{"compound": "CoPS3", "space_group": "C2/m, monoclinic", "method": "r2SCANh", "remark": "in its own antiferromagnetic order", "net spin moment [μ_B/atom]": 0.00}
{"compound": "CoSb2O6", "space_group": "P42/mnm, tetragonal", "method": "revTPSS", "net spin moment [μ_B/atom]": 0.34}
{"compound": "Co3YB2", "space_group": "P6/mmm, hexagonal", "method": "HSE06+D3", "remark": "in its own antiferromagnetic order", "net spin moment [μ_B/atom]": 0.00}
{"compound": "AlB2-type UB2", "method": "PBE+D3", "net spin moment [μ_B/atom]": 0.00}
{"compound": "GdPd3", "space_group": "Pm-3m", "method": "r2SCAN", "net spin moment [μ_B/atom]": 1.78, "experimental value": "saturation moment per atom = 1.75 μB (cubic AuCu3 type, 1.8 K, isothermal magnetisation)"}
{"compound": "Mo", "method": "HSE06", "net spin moment [μ_B/atom]": 0.00}
{"compound": "Mo2S3", "space_group": "P21/m, monoclinic", "method": "B3LYP", "net spin moment [μ_B/atom]": 0.00}
{"compound": "Cr5Ge3", "space_group": "I4/mcm", "method": "vdW-DF2", "net spin moment [μ_B/atom]": 0.01}
{"compound": "Heusler Mn2VAl", "space_group": "Fm-3m", "method": "HSE06", "net spin moment [μ_B/atom]": 1.22, "experimental value": "saturation moment per atom = 0.455 μB (L2_1)"}
{"compound": "La5Ge3", "space_group": "P63/mcm, hexagonal", "method": "MS2", "net spin moment [μ_B/atom]": 0.14}
{"compound": "pyrite-type MnSe2", "method": "PBE0", "remark": "in its own antiferromagnetic order", "net spin moment [μ_B/atom]": 0.00, "experimental value": "MnSe2 (P-3m1): saturation moment per atom = 1.3 μB (monolayer, film, approximate, MBE-grown on GaSe-seeded GaAs)"}
{"compound": "PtCe", "space_group": "Cmcm, orthorhombic", "method": "rev-vdW-DF2", "net spin moment [μ_B/atom]": 0.31}
{"compound": "Magnéli phase W10O29", "method": "revPBE", "net spin moment [μ_B/atom]": 0.00}
{"compound": "C15 Co2Nb", "method": "r2SCANh", "net spin moment [μ_B/atom]": 1.15}
{"compound": "marcasite FeTe2", "method": "AM05", "net spin moment [μ_B/atom]": 0.00}
{"compound": "cementite (Fe3C)", "method": "PBEsol", "net spin moment [μ_B/atom]": 1.22, "experimental value": "saturation moment per atom = 1.2 μB (cementite, 291 K, average per Fe atom at 18 C)"}
{"compound": "rocksalt CoO", "space_group": "Fm-3m, cubic", "method": "vdW-DF-cx", "remark": "in its own antiferromagnetic order", "net spin moment [μ_B/atom]": 0.00}
{"compound": "Rh2Si", "space_group": "Pnma, orthorhombic", "method": "OFR2", "net spin moment [μ_B/atom]": 0.00}
{"compound": "CoTiO3", "space_group": "R-3", "method": "optB88-vdW", "remark": "in its own antiferromagnetic order", "net spin moment [μ_B/atom]": 0.00}
{"compound": "Ce3Al", "space_group": "P63/mmc", "method": "rVV10", "net spin moment [μ_B/atom]": 0.50}
{"compound": "GaTi2", "space_group": "P63/mmc, hexagonal", "method": "PBE0", "net spin moment [μ_B/atom]": 0.31}
{"compound": "rutile NiF2", "method": "r2SCAN", "remark": "in its own antiferromagnetic order", "net spin moment [μ_B/atom]": 0.00}
{"compound": "1T-CrTe2", "method": "SCAN", "net spin moment [μ_B/atom]": 0.83, "experimental value": "saturation moment per atom = 0.7 μB (magnetisation)"}
{"compound": "fcc Ca", "space_group": "Fm-3m", "method": "r2SCANh", "net spin moment [μ_B/atom]": 0.00}
{"compound": "Heusler AlHfNi2", "space_group": "Fm-3m, cubic", "method": "PBE0", "net spin moment [μ_B/atom]": 0.00}
{"compound": "Mo3Ni2O8", "space_group": "P63mc, hexagonal", "method": "r2SCAN+U", "net spin moment [μ_B/atom]": 0.31}
{"compound": "UAs2", "space_group": "P4/nmm, tetragonal", "method": "AM05", "remark": "in its own antiferromagnetic order", "net spin moment [μ_B/atom]": 0.00}
{"compound": "cubic Laves phase Co2Ta", "method": "PBEsol", "net spin moment [μ_B/atom]": 0.19}
{"compound": "GaZr2", "space_group": "I4/mcm, tetragonal", "method": "r2SCAN+D4", "net spin moment [μ_B/atom]": 0.00}
{"compound": "CsOs2O6", "space_group": "Fd-3m", "method": "RPBE", "net spin moment [μ_B/atom]": 0.00}
{"compound": "RuO2", "space_group": "P42/mnm", "method": "vdW-DF-cx", "net spin moment [μ_B/atom]": 0.00}
{"compound": "magnetite (Fe3O4)", "space_group": "Fd-3m, cubic", "method": "HSEsol", "net spin moment [μ_B/atom]": 0.57, "experimental value": "saturation moment per atom = 0.586 μB (magnetite, 0 K)"}